Computed values

Compound; Symmetry; Method; ΔH_f [eV atom⁻¹]; experimental value
cotunnite-type CaH2; Pnma; DFT-r2SCAN; -0.67; formation enthalpy -0.649 eV/atom (298 K, calorimetry)
hexagonal CaPdAs (calcium palladium arsenide); P63/mmc, #194; DFT-r2SCAN; -1.05; -
tetragonal CuKrAt; P4/nmm, #129; r²SCAN+D4; -0.01; -
orthorhombic potassium niobate; Amm2, #38; r²SCAN+rVV10; -2.83; formation enthalpy -1336 kJ/mol (orthorhombic perovskite, powder, 298 K, oxide melt solution calorimetry with thermochemical cycle)
NiCuSb2; P-3m1; DFT-r2SCAN; -0.13; -
tetragonal YThN2 (yttrium thorium nitride); I41/amd, #141; DFT-r2SCAN; -1.82; -
rhombohedral Mg2Li3SbTe2; R3m, #160; DFT-r2SCAN; -0.95; -
tetragonal ZnInAlSe4 (zinc indium aluminum selenide); I-4, #82; r²SCAN+rVV10; -0.85; -